Calculated properties

[HSE06@PBE] ferroelectric NaNO2, -1% uniaxial strain along [010]: computed band gap Eg = 4.4 eV; vs experiment: unstrained NaNO2 (Imm2): optical gap = 3.14 eV (single crystal, 298 K, approximate, optical absorption edge)
[r2SCAN] CSi7 in R3m, No. 160: computed band gap Eg = 0.0 eV
[r²SCAN+D3(BJ)] Mo4SSeTe6 in Pm: computed band gap Eg = 0.5 eV
[GLLB-SC] TiO2 in Pnma, No. 62: computed band gap Eg = 5.5 eV; vs experiment: TiO2 (anatase, I41/amd): band gap = 3.2 eV (bulk)
[rSCAN] Bi2RuTiO6 in R-3, No. 148: computed band gap Eg = 0.5 eV
[HSE06@PBE] GaAlPAs in R3m, No. 160, -0.5% biaxial strain in the (11-20) plane: computed band gap Eg = 1.9 eV
[PBEsol0] Al2AsSb in P-4m2, No. 115: computed band gap Eg = 2.0 eV
[GW (G0W0 from PBE)] 3C-SiC in F-43m: computed band gap Eg = 2.2 eV; vs experiment: band gap = 2.39 eV (3C, 298 K)
[PBEsol] wurtzite GaN in P63mc: computed band gap Eg = 1.9 eV; vs experiment: band gap = 3.4 eV (hexagonal)
[revTPSS] YTaO4 in P-4m2, at 6 GPa: computed band gap Eg = 2.3 eV; vs experiment: YTaO4 (phase not stated) at ambient pressure: optical gap = 5.0 eV (luminescence excitation spectrum)
[PBEsol] RuCo2NiSi8 in R3m, No. 160: computed band gap Eg = 0.0 eV
[PBE] ZnO: computed band gap Eg = 0.7 eV; vs experiment: band gap = 3.2 eV (wurtzite)
[PBE] TiWTa2 in C2/m, No. 12, C2/m order with 44% unlike pairs: computed band gap Eg = 0.0 eV
[PBE+D3(BJ)] Cd2SeTe in P-4m2, No. 115, -2.4% biaxial strain in the (001) plane: computed band gap Eg = 0.5 eV
[vdW-DF-cx] PtTiMo2Te8 in Pmm2, No. 25: computed band gap Eg = 0.0 eV
[PBE] BaTl2 in P63/mmc, No. 194, +1.5% biaxial strain in the (0001) plane, other dimensions held: computed band gap Eg = 0.0 eV
[LDA] La7Ni3 in P63mc, No. 186: computed band gap Eg = 0.0 eV; vs experiment: band gap = 0 eV (a metal, no gap)
[PBE] Y3Sc3GaN7 in R3m, No. 160, on the lattice of Y3Sc3InN7: computed band gap Eg = 0.4 eV
[PBE] CaSnO2, 2D sheet, -0.8% biaxial strain in its plane: computed band gap Eg = 1.9 eV
[LDA] TiBiO3 in Pm-3m, No. 221: computed band gap Eg = 0.0 eV
[PBE] Ba3SnTi2O9 in P4/mmm, No. 123, at 16 GPa: computed band gap Eg = 2.0 eV
[PBE+D2] Ti2MnFe in P4/mmm, +1.5% biaxial strain in the (001) plane: computed band gap Eg = 0.0 eV
[HSEsol] Ga2NAs in P3m1, No. 156: computed band gap Eg = 0.0 eV
[HSE06@PBE] MgO, +1% biaxial strain in the (001) plane: computed band gap Eg = 6.4 eV; vs experiment: unstrained MgO (magnesia, Fm-3m): band gap = 7.8 eV
[PBE] Ga3B3N5As in Cm, No. 8, on the lattice of Al3B3N5As: computed band gap Eg = 1.1 eV
[LDA] RbNaCuBr4 in I-4m2, No. 119: computed band gap Eg = 0.0 eV
[r²SCAN+rVV10] ScNbO4 in P-4m2: computed band gap Eg = 2.3 eV; vs experiment: ScNbO4 (monoclinic wolframite-type, P2/c): band gap = 4.8 eV (powder, UV-vis diffuse reflectance)
[PBE] In6AlP2As5 in Cm: computed band gap Eg = 0.0 eV
[PBEsol] LaAgTa2O7 in I-4m2, No. 119, +2% uniaxial strain along [110]: computed band gap Eg = 1.3 eV
[HSE06@PBE] AsSbSTe2, sheet, +1.5% biaxial strain in its plane (remark: doubtful: the k-points may have missed a band edge, or a crossing of bands): computed band gap Eg = 1.3 eV
[GW (G0W0 from PBE)] SiGe in Pmma, No. 51, +1.2% biaxial strain in the (100) plane: computed band gap Eg = 0.7 eV; vs experiment: Si0.5Ge0.5 (alloy, amorphous): optical gap = 1.45 eV (film, hydrogenated a-Si,Ge:H, about 50 at.% Ge, glow discharge, Tauc plot)
[mBJ] MgSiN2 in P3m1, No. 156, +1.5% biaxial strain in the (0001) plane, other dimensions held: computed band gap Eg = 2.1 eV; vs experiment: unstrained MgSiN2 (Pna21): band gap = 5.6 eV (X-ray emission and absorption)